According to r²SCAN, Ba1 Co2 Sn2 [I4/mmm] (remark: doubtful: it includes the strain energy of another functional's geometry) has a formation energy of -0.1 eV per atom.
According to PBEsol+SOC, Co2 Ga3 Mn1 [P4/mmm] has a magnetic moment of 0.4 μB per atom.
According to r²SCAN, Co4 Ni3 Pt1 [Pmm2] has a magnetic moment of 1.3 μB per atom.
According to HSE06+BSE, PbZrO3 [P21/m] has a refractive index at 589 nm with excitons of 2.658. Experimentally, PbZrO3 (Pbam) has a refractive index of 2.16 (at 589 nm, least principal value).
According to r²SCAN, As1 Fe3 [Pm-3n] has a magnetic moment of 2.0 μB per atom.
At the r²SCAN0 level, C6H16CoN10O8 [P-1] shows a largest spin moment on one atom of 2.795 μB.
At the r²SCAN level, Hf4 In1 Pd5 [P4/mmm] shows a density of states within about 0.2 eV of the Fermi level of 0.704 states/eV per atom, a shear modulus (Hill average) of 36.04 GPa, a Young's modulus (Hill average) of 99.69 GPa, an elastic constant C11 of 178.5 GPa, an elastic constant C12 of 128.4 GPa and an elastic constant C13 of 121.6 GPa.
According to r²SCAN, Ir2 La1 Zn2 [I4/mmm] (shear strain of +3.6% between the [100] and [001] directions) has a density of states within about 0.2 eV of the Fermi level of 0.413 states/eV per atom, an energy relative to the unstrained cell of 1.618 meV/atom and a shear stress of 0.773 GPa.
At the rVV10 level, ZrTeFI [R3m] (R3m order with 55% unlike pairs) shows a formation energy of -1.8 eV per atom.
According to PET-OMat-S (machine-learned potential), Ti2IrPtNi2Zn2 [P-4m2] has a formation energy of -0.6 eV per atom.
According to EAM (force field), Cu3 Zr5 [P4/mmm] (remark: without LO-TO splitting) has a highest zone-center phonon of 188 cm⁻¹.
According to PBEsol+DMFT, Ag1 Hf1 Mn1 [I4mm] has a largest lasting moment of a d shell in the paramagnet of 2.727 μB and a largest instantaneous moment of a d shell of 3.095 μB.
According to vdW-DF3-opt1, Li3AuI4 [Amm2] (on the lattice of Li3AgI4) has an electron effective mass of 0.24 electron masses.
According to vdW-DF-C09, Al1 Co3 Nb2 [P4/mmm] (remark: doubtful: it includes the strain energy of another functional's geometry) has a formation energy of -0.3 eV per atom.
According to r²SCAN-L, C₂H₁₆B₉N [P2₁] (remark: doubtful) has an electron effective mass of 1.99 electron masses.
At the r²SCAN level, Ag1 F6 Ru1 [R-3] (under uniaxial strain of +1.2% in the [0001] direction) shows a largest spin moment on one atom of 2.104 μB.
At the r²SCAN-L level, B4 Mn3 [Immm] ((100) plane strained biaxially by -0.8%) shows a magnetic moment of 0.8 μB per atom.
At the HSE06 level, Ta7NbC4 [Pm] shows a calculated band gap of 0.0 eV.
According to HSE06, Ag3Cu [Pmmn] has a volume of 16 Å³ per atom.
At the PBEsol level, Bi1 Fe1 O6 Sr1 Zr1 [R3] (remark: not the ground state) shows a lowest optical phonon at the zone centre (negative if imaginary) of 98.62 cm⁻¹.
At the MACE-MPA-0 (machine-learned potential) level, Mg3Hg2Se5 [I-4m2] (remark: without LO-TO splitting) shows a highest zone-center phonon of 290 cm⁻¹.
According to PBEsol, Co1 Cu2 O2 S2 Sr2 [I4/mmm] has a lattice constant a of 3.797 Å, a lattice constant c of 18.67 Å, a density of 5.642 g/cm³ and a mean distance to the nearest neighbour of 2.261 Å. Measurements on it find a = 3.991, c = 17.716 Å (298 K, time-of-flight neutron powder diffraction).
At the HSE06 level, Al4 As5 In2 Sb1 [P3m1] ((0001) biaxial strain, ε_∥ = +1%, ε_⊥ = 0) shows a mean distance to the nearest neighbour of 2.523 Å, a shortest distance from As to its first shell of neighbours of 2.467 Å and a longest distance from As to its first shell of neighbours of 2.657 Å.
At the PBEsol level, Hg2Zn5S7 [I-4m2] (-1% biaxial strain in the (001) plane) shows a calculated band gap of 0.7 eV.
At the rev-vdW-DF2 level, In2Ga4Te5Se [Cm] shows a formation energy of -0.3 eV per atom.
At the MS2 level, Nb1 S8 W1 Zr2 [P3m1] shows a density of states within about 0.4 eV of the Fermi level of 0.346 states/eV per atom.
At the spline MEAM (force field) level, Ta [Fd-3m] shows a volume of 19 Å³ per atom. In the lab, Ta (P-421m) shows a volume of 18.41 Å³/atom (diffraction).
At the SevenNet-l3i5 (machine-learned potential) level, Cl6 Li2 Rb1 Sb1 [R-3] shows a volume of 30 Å³ per atom.
At the GW (G₀W₀@r²SCAN) level, BaNa2GeSSe3 [P1] shows a calculated band gap of 3.5 eV.
According to r²SCAN, CuAlS2 [R3m] has a median energy of the optical transitions of 6.184 eV.
At the HSE06 level, Ca2 O4 Zr1 [I4/mmm] shows a density of 3.886 g/cm³, a mean distance to the nearest neighbour of 2.089 Å, a lattice constant a of 4.082 Å, a lattice constant c of 12.07 Å and a mean distance from the Ca site to its 9 nearest neighbours of 2.736 Å.
At the RPA@r²SCAN level, Ag2 Ba1 [P6/mmm] shows a formation energy of -0.2 eV per atom.